Calculations on Fe6Co2PdNi (P4mm, no. 99) with EAM (force field) (remark: doubtful: it relaxed to a cell whose proportions differ from the given one's by over 8%) yield a softest optical mode frequency at q = 0 (negative if unstable) of 79.07 cm^-1.
Calculations on GaSCl (Amm2) (+0.75% biaxial strain in the (001) plane) with r2SCAN+D4 yield a computed lowest direct bandgap of 3.257 eV.
With PET-MAD-S 1.6 (machine-learned potential), we obtain for Ba2N6IBr (Pm) an arithmetic mean of the Voigt and Reuss shear moduli of 16.37 GPa, an aggregate Young's modulus Y (VRH) of 41.99 GPa, a Voigt-Reuss-Hill Poisson ratio ν_VRH of 0.283, an aggregate compressional wave velocity VP of 3.549 km/s, a speed of sound (shear waves, polycrystal) of 1.953 km/s and a ΘD (elastic) of 231.7 K.
With LDA, we obtain for GePbC2 (P3m1, no. 156) (at 1 GPa) a N(E) within ~0.4 eV of EF of 0.121 states/eV per atom.
Calculations on tetragonal CaTiO3 (I4/mcm, no. 140) (-0.75% uniaxial strain along [001]) with PET-OMat-S (machine-learned potential) yield an E(ε) − E(0) of 0.629 meV atom⁻¹ and a uniaxial stress (tension positive) of -2.279 GPa.
With r2SCAN, we obtain for Hf3PdCoNiAl3 (P-6, no. 174) a cell volume per atom of 15.9 Å³/atom.
Calculations on GeTiO3 (P4mm, no. 99) (on the lattice of GeZrO3) with HSE06 yield a lowest photon energy hν with α ≥ 10 μm⁻¹ of 4.119 eV, a reflectance at 589 nm of 14.76 %, a refractive index at a wavelength of 589 nm of 2.248, an optical extinction coefficient at a wavelength of 589 nm of 0.000, a refractive index at a wavelength of 193 nm of 2.939 and an optical extinction coefficient at a wavelength of 193 nm of 1.055.
Calculations on V3IrN (Pm-3m, no. 221) with BEEF-vdW yield a N(E) within ~0.2 eV of EF of 0.846 states/eV per atom, an arithmetic mean of the Voigt and Reuss shear moduli of 117.2 GPa, an aggregate Young's modulus Y (VRH) of 305.6 GPa, an elastic stiffness coefficient c11 of 459.5 GPa, an elastic stiffness coefficient c12 of 158.7 GPa and an elastic stiffness coefficient c44 of 99.16 GPa.
Calculations on Co8Ga (I4/mmm, no. 139) with PBEsol yield a cell volume per atom of 10.6 Å³/atom.
Calculations on RuWO5 (Amm2) with PET-OMat-S (machine-learned potential) yield an arithmetic mean of the Voigt and Reuss shear moduli of 86.39 GPa, an aggregate Young's modulus Y (VRH) of 224.5 GPa, a Voigt-Reuss-Hill Poisson ratio ν_VRH of 0.299, an aggregate compressional wave velocity VP of 6.828 km/s, a speed of sound (shear waves, polycrystal) of 3.655 km/s and a ΘD (elastic) of 511.8 K.
With HSE06, we obtain for Fe4CoPd2Ni (I4/mmm, no. 139) (remark: doubtful: it includes the strain energy of another functional's geometry) a ΔHf of -0.19 eV/atom.
With PET-OMat-S (machine-learned potential), we obtain for AuCu3 (I4/mmm, no. 139) a cell volume per atom of 13.4 Å³/atom. When AuCu3 (Pm-3m) is measured, the volume is 13.08 Å³/atom (diffraction).
With r2SCAN, we obtain for TaGeBi (P4/nmm, no. 129) (on the lattice of TaGeSb) a ⟨dNN⟩ of 2.745 Å and a mean distance d_avg of the 9 nearest atoms from the Bi site of 3.096 Å.
With MGGAC, we obtain for orthorhombic CsPbBr3 (Pnma) (-0.8% uniaxial strain along [010]) a lowest photon energy hν with α ≥ 10 μm⁻¹ of 4.587 eV, a reflectance at 589 nm of 10.62 %, a refractive index at a wavelength of 589 nm of 1.967, an optical extinction coefficient at a wavelength of 589 nm of 0.000, a refractive index at a wavelength of 193 nm of 1.839 and an optical extinction coefficient at a wavelength of 193 nm of 1.336.
With r2SCAN+rVV10, we obtain for C4H12Br4FeP (F-43m, no. 216) (-1% biaxial strain in the (001) plane) a net magnetization of 0.23 μB per atom.
Calculations on CaLaFe4Si4 (P4/mmm, no. 123) (on the lattice of CaLaFe4Ge4) with AM05 yield a N(E) within ~0.2 eV of EF of 0.926 states/eV per atom.
Calculations on C2H9N4O4P (Cc, no. 9) (at 2 GPa) with r2SCAN+D3(BJ) yield a computed lowest direct bandgap of 5.390 eV.
Calculations on H3GaNF3 (Aem2) (+2.25% biaxial strain in the (010) plane, other dimensions held) with GLLB-SC yield a CBM effective mass of 0.61 m_e.
With PBEsol, we obtain for CaMn3SiGe3O12 (R-3, no. 148) (remark: not the ground state) a softest optical mode frequency at q = 0 (negative if unstable) of -86.91 cm^-1.
With TM, we obtain for BaRhF6 (R-3m, no. 166) (remark: doubtful: it includes the strain energy of another functional's geometry) a ΔHf of -2.58 eV/atom.
With SG4, we obtain for C4Br2F6Te (C2/c, no. 15) (on the lattice of C4Cl2F6Te) a CBM effective mass of 3.69 m_e.
Calculations on K2CdSiS4 (I-42m, no. 121) with LDA (remark: doubtful: it includes the strain energy of another functional's geometry) yield a ΔHf of -0.95 eV/atom.
Calculations on ordered Sr0.25Ca0.75GeO3 (Pm, no. 6) with PBEsol yield a ΔHf of -2.37 eV/atom.
With r2SCAN, we obtain for Sc4Te3S4 (C2/m, no. 12) a cell volume per atom of 23.9 Å³/atom.